Crystal; Space group; Case; measured; Functional; Remark; Highest zone-center phonon [cm-1]
rock-salt SbSc; -; under biaxial strain of -1% in the (110) plane; -; MACE-MPA-0 (machine-learned potential); without LO-TO splitting; 209
rock-salt ClNa; Fm-3m; ε_biax = +1.5% in the (001) plane, all other strains zero; ClNa (Fm-3m): highest zone-centre phonon 164 cm⁻¹ (film, far-infrared transmission); r2SCAN meta-GGA; without LO-TO splitting; 184
rhombohedral ordered Cd0.5Zn0.5S; R3m; -; -; DFT (PBEsol); without LO-TO splitting; 325
trigonal C2HfSi; P3m1; -; -; DFT (PBEsol); without LO-TO splitting; 782
VNb; Pm-3m; on the lattice of VMn; -; DFT (PBEsol); without LO-TO splitting; 374
cubic AgAlPtRu; F-43m; -; -; DFT (PBEsol); without LO-TO splitting; 255
Lu3PbC; Pm-3m; -; -; DFT (PBEsol); without LO-TO splitting; 453
tetragonal CN2VZr2; I4mm; -; -; MACE-MPA-0 (machine-learned potential); without LO-TO splitting; 616